Simulation summary

In experiments on Sr4V2O21Se6 (Fdd2), the band gap is 2.66 eV (powder, UV-vis diffuse reflectance).
Task: estimate the G₀W₀@HSE06 result for Sr4V2O21Se6 (No. 43) (on the r2SCAN structure).
Answer: calculated E_g (direct) 5.44 eV

Task: estimate the r²SCAN result for the 197Au Mössbauer spectrum of Mg8Au2In (C2/m).
Answer: quadrupole splitting (QS) at the Au site 1.17 mm/s, V_zz(Au) 10.6 ×10²¹ V/m² and gold electric field gradient (EFG) asymmetry parameter 0.52

Task: estimate the r²SCAN result for a neutral indium vacancy defect (Vac_In) in In2CuAgS4 (No. 82) (site 2b at 0 0 0.5, In-rich) (remark: ends as Cu on In's site beside a vacancy of Cu).
Answer: ΔE_f 2.76 eV

Task: estimate the r²SCAN result for Au-197 Mossbauer data on Al4AuPd2Ni (No. 166).
Answer: quadrupole splitting (QS) at the Au site 0.26 mm/s, V_zz(Au) 2.49 ×10²¹ V/m² and gold electric field gradient (EFG) asymmetry parameter 0.00

Task: estimate the r²SCAN result for Na2HgS2O8 (No. 15).
Answer: absolute value of the nuclear quadrupole coupling constant of mercury 215 MHz and highest-frequency Hg NQR line 111 MHz

Task: estimate the r2SCAN+U result for EuB2H6 (No. 12).
Answer: Curie temperature 4.2 K, magnetic ordering temperature in the mean-field approximation 5.5 K, Weiss constant θ 5.5 K, magnon bandwidth W 0.68 meV, spin-wave stiffness constant D 1.4 meV Å² and exchange stiffness constant 0.05 pJ/m

Q: What does r²SCAN give for Zn12Au6Mg (No. 148)?
A: The absolute value of the nuclear quadrupole coupling constant of gold is 160 MHz and the highest-frequency Au NQR line is 84.8 MHz.

Q: What does r2SCAN+SOC give for VSrAsO6 (No. 163) (remark: The holes are so heavy that they may hop rather than move in bands, which the calculation assumes)?
A: The intrinsic Seebeck coefficient at 900 K with DOS scattering is -1098 μV/K.

Task: estimate the r2SCAN+rVV10 result for NiLa2Sb4 (No. 115).
Answer: elastic stiffness C44 12.9 GPa

Task: estimate the r²SCAN result for Ruddlesden-Popper distrontium iridium tetroxide.
Answer: unsigned on-site spin magnetic moment (Ir, w/ SOC) 0.20 μB and net spin moment with SOC 0.43 μB per formula unit

Q: What does r²SCAN give for CrAlNiO4 (No. 76)?
A: The Curie temperature is 144 K, the magnetic ordering temperature in the mean-field approximation is 213 K, the spin-wave stiffness constant D is 368 meV Å² and the exchange stiffness constant is 2.1 pJ/m.

Q: What does HSE give for nitrogen replacing sulfur (N_S) in stannite CZGeS?
A: The transition level ε(0/1-) measured from the VBM is 0.50 eV and the transition level ε(0/1-) measured down from the CBM is 1.14 eV.

Q: What does r2SCAN+rVV10 give for Au2UKSb2 (No. 164)?
A: The V_zz(Au) is 32.4 ×10²¹ V/m² and the gold electric field gradient (EFG) asymmetry parameter is 0.00.

Q: What does r2SCAN+rVV10 with HSE06 band edges give for Ia-3d Gd3Ga5O12(110) on Fm-3m PbSe(110) (remark: 4f levels left out; this method missed its lab check)?
A: The barrier height for electrons going from PbSe to Gd3Ga5O12 is 1.79 eV.

Q: What does r²SCAN give for Pd6Ti5Zr (No. 65)?
A: The Weiss constant θ is 177 K.

Q: What does r²SCAN give for Au-197 Mossbauer data on Al2AuPd9 (No. 123)?
A: The quadrupole splitting (QS) at the Au site is 0.38 mm/s, the V_zz(Au) is 3.61 ×10²¹ V/m² and the gold electric field gradient (EFG) asymmetry parameter is 0.00.

Task: estimate the r2SCAN with HSE06 band edges result for carbon replacing oxygen (C_O) in MgBaTe2O7 (No. 40) (site 4b at 0.25 0.49 0.96, in the growth that favours it most) (remark: further charges may be stable).
Answer: ΔE_f(q = +4) with the Fermi energy at the VBM -2.35 eV, ΔE_f(q = +3) with the Fermi energy at the VBM -0.40 eV and ΔE_f(q = +1) with the Fermi energy at the VBM 3.85 eV

Task: estimate the r²SCAN result for Sn6Au2AgPd (No. 14).
Answer: V_zz(Au) 11.6 ×10²¹ V/m², gold electric field gradient (EFG) asymmetry parameter 0.16, absolute value of the nuclear quadrupole coupling constant of gold 153 MHz and highest-frequency Au NQR line 76.8 MHz

Task: estimate the r2SCAN+U result for MnAg2TeO6 (No. 146) (at 300 K).
Answer: κ_lat 2.2 W/mK, lattice thermal conductivity κ_l in the absence of isotopic disorder 2.2 W/mK, κ_ph with boundary scattering for 100 nm grains 1.9 W/mK, lattice contribution to the thermal diffusivity 0.86 mm²/s, constant-volume heat capacity 2.51 MJ/(m³ K) and C_v-weighted anharmonic phonon linewidth as % of frequency 3.0

Q: What does r2SCAN with HSE06 band edges give for titanium replacing niobium (Ti_Nb) in gallium orthoniobate (GaNbO4) (No. 12) (in the growth that favours it most)?
A: The ΔE_f(q = 0) with the Fermi energy at the VBM is 2.03 eV and the ΔE_f(q = -1) with the Fermi energy at the VBM is 3.28 eV.

Task: estimate the r2SCAN shifted to the HSE06 gap result for CuLa2P2O (No. 12).
Answer: energy at which direct absorption first reaches 10 per micrometre 1.68 eV

Task: estimate the r²SCAN result for Ti3Sb (No. 223).
Answer: Curie temperature 177 K, magnetic ordering temperature in the mean-field approximation 227 K, Weiss constant θ 227 K, magnon bandwidth W 251 meV, spin-wave stiffness constant D 153 meV Å² and exchange stiffness constant 2.2 pJ/m

Q: What does r²SCAN give for a-In7Sb27Se66 (at.%)?
A: The static relative permittivity is 21.663.

Q: What does r²SCAN give for CaTi4(PO4)6 (R-3) (at 300 K)?
A: The median phonon mean free path for heat conduction is 3.2 nm and the median lifetime of the phonons responsible for heat conduction is 1.4 ps.

Task: estimate the r²SCAN result for U2N2Te (No. 139).
Answer: average Bader charge of U 2.10 e, average Bader charge of N -1.54 e and average Bader charge of Te -1.12 e

Q: What does r2SCAN+SOC give for MoTlCs2Cl6 (No. 225)?
A: The magnetocrystalline anisotropy constant is -0.0044 MJ/m³ and the E_MAE is -0.0089 meV per magnetic atom.

Task: estimate the r2SCAN+rVV10 result for Cs6Cl5 (No. 12).
Answer: magnetization M 0.00 μB/atom

Q: What does r²SCAN give for Y5AlSi2 (I4/mcm)?
A: The atomic volume is 25.5 Å³ per atom.

Q: What does r2SCAN+rVV10 give for Au-197 Mossbauer data on Au2Rb8O3 (No. 12)?
A: The quadrupole splitting (QS) at the Au site is 0.29 mm/s, the V_zz(Au) is 2.61 ×10²¹ V/m² and the gold electric field gradient (EFG) asymmetry parameter is 0.48.

Task: estimate the r2SCAN+rVV10 result for C16H6AuCuF10N2 (No. 1).
Answer: V_zz(Au) -92.0 ×10²¹ V/m² and gold electric field gradient (EFG) asymmetry parameter 0.06

Q: What does r2SCAN shifted to the HSE06 gap give for ordered Rb0.5K0.5F3 (No. 12)?
A: The n(589 nm) at 42° from c is 1.29, the refractive index at 589 nm for light polarized at 44° to a is 1.29 and the n_b(589 nm) is 4.39.

Q: What does r2SCAN+SOC give for electrons in NbNiB2 (Pnma) (remark: The undoped crystal's own electrons and holes change the coefficient by 10 μV/K or more up to 10²¹ per cm³ at 300 K, up to 10²¹ at 600 K and up to 10²¹ at 900 K, and the second set's often at heavier doping and lower temperature too. Those values hang on the overlap, and on giving electrons and holes the same relaxation time. r2SCAN can close a real gap)?
A: The thermoelectric power at 600 K and a carrier density of 1e+18 cm⁻³ is -3 μV/K, the thermoelectric power at 600 K and a carrier density of 1e+19 cm⁻³ is -3 μV/K, the thermoelectric power at 600 K and a carrier density of 1e+20 cm⁻³ is -4 μV/K and the thermoelectric power at 600 K and a carrier density of 1e+21 cm⁻³ is -8 μV/K.